crystal  symmetry  system  functional  remark  volume [Å3/atom]  expt.
NbMoPt6  P-6m2  -  PBEsol  -  15.2  -
Rb4AlGa3Si2Ge2  Imm2  -  PBEsol  -  29.2  -
Hf-Nb-Mo-In compound Hf6Nb2MoIn3  Cmmm  -  r2SCAN  -  20.6  -
Fe3GeAl2  P4/mmm  -  r2SCAN  doubtful: it relaxed to a cell whose proportions differ from the given one's by over 8%  12.7  -
W-Ni-Al compound WNi2Al  P4/mmm  -  PBEsol  -  12.3  -
TiAsH  F-43m  -  HSE06  -  15.6  -
α-quartz SiO2  P3221  -  Tersoff (force field)  -  13.7  volume 12.56 Å³/atom (diffraction)
hafnium sulfide (HfS2)  C2/m  -  r²SCAN+D3(BJ)  -  22.1  -
W4Nb2C3Si3  P3m1  -  LDA  -  12.6  -
ordered Mg0.5Cd0.5Se  R3m  -  PET-OMAD-S+D3(BJ) (machine-learned potential)  -  26.3  -
InGa2N3  Imm2  at 7.5 GPa  r2SCAN  -  12.2  -
titanium tungsten carbide (Ti4WC4)  I4/m  -  PBEsol  -  10.9  -
beryllium copper aluminum telluride (Be2CuAlTe4)  I-42m  P = 1.5 GPa  PBEsol  -  23.8  -
K2FeGeTe4  I-42m  +0.5% [001] uniaxial strain  SevenNet-l3i5+D3(BJ) (machine-learned potential)  -  30.7  -
PbNbNO2  I4cm  -  PBEsol  -  13.5  -
huanzalaite (MgWO4)  -  -  r²SCANh  -  10.8  volume 10.98 Å³/atom (diffraction)
Y2Fe4Si3Ge  Amm2  (001) biaxial strain, ε = +1.2%  r2SCAN  -  15.2  -
yttrium aluminum telluride (YAlTe2)  Pm  -  PBEsol  -  25.5  -
La-Au-Ga compound LaAuGa2  R-3m  (0001) biaxial strain, ε = -3%  PET-MAD-S 1.6 (machine-learned potential)  -  21.3  -
In3Al2P2As3  R3m  -  r2SCAN  -  25.1  -
NaInW2O8  P-3m1  -  r2SCAN  -  15.9  NaInW2O8 (P2/c): volume 12.27 Å³/atom (diffraction)
Al2GeTe  I-42d  -  PET-OMAD-S (machine-learned potential)  -  26.5  -
Nb-W-Al compound NbWAl  Fmm2  -  HSE06  -  16.4  -
Y2PSb  P4/mmm  -  r2SCAN  -  26.5  -